Simulation summary

compound & symmetry & system & functional & remark & theoretical energy gap [eV] & lab value \\
\hline
NaGaGeO4 & No. 82 & - & DD-RSH-CAM & - & 7.81 & - \\
Ba2V3O9 & No. 4 & biaxial ε_∥ = -1%, (001) plane & HSE06 & - & 2.84 & - \\
dimagnesium silicate (Mg2SiO4) & No. 164 & - & DD-RSH-CAM & - & 9.07 & Mg2SiO4 (forsterite, Pnma): optical gap = 7.5 eV (single crystal, onset of absorption, possibly excitonic, band gap may be higher, optical transmission) \\
tetragonal copper nitroprusside (FeCuC5N6O) & - & +2.4% biaxial strain in (001), no Poisson relaxation & PBEsol+U & - & 2.45 & - \\
GaAl2As3 & No. 44 & at 2 gigapascals & B3PW91 & - & 2.47 & - \\
ZrNb3Al2C2 & No. 156 & - & HSE06 & - & 0.00 & - \\
ilmenite nickel titanium trioxide & - & [0001] axis strained uniaxially by -0.5% & r²SCAN+rVV10 & not the ground state & 2.14 & - \\
LiBeN & No. 194 & - & HSE06 & - & 4.68 & - \\
CdZn2Ga & No. 123 & - & PBEsol & - & 0.00 & - \\
Ta2MoN3 & No. 155 & [0001] axis strained uniaxially by +1% & HISS & - & 0.00 & - \\
MoGe & P4/nmm & - & r2SCAN & - & 0.00 & - \\
Fe2PtPd & P4/mmm & +1.6% biaxial strain in the (001) plane & PBEsol & - & 0.00 & - \\
Rb2PtO2 & No. 71 & - & r2SCAN & - & 1.82 & - \\
MgLaZnIn2 & No. 107 & - & PBEsol & - & 0.00 & - \\
TaNb2Sb3 & No. 109 & - & revTPSS & - & 0.00 & - \\
CsK2As & No. 225 & - & PBEsol & - & 0.93 & - \\
BeZn4SeTe4 & No. 44 & biaxial ε_∥ = -0.75%, (001) plane & HSE06 & - & 2.30 & - \\
Y2TiInN & No. 123 & - & HSE06 & - & 0.00 & - \\
TlGeI3 & No. 148 & - & HSE06 & - & 3.24 & - \\
TiTaMg2 & P4/mmm & - & SCAN+rVV10 & - & 0.00 & - \\
Ca2Cu2NAs & P-6m2 & - & HISS & - & 0.00 & - \\
kesterite CZGeS & - & - & PBEsol & - & 0.60 & band gap = 2.07 eV (300 K, optical transmission) \\
La4Rh4AgAu & No. 12 & - & HISS & - & 0.00 & - \\
silicon(IV) oxide (SiO2) & No. 182 & - & TPSSh & - & 6.83 & SiO2 (phase not stated): band gap = 9.0 eV (indirect) \\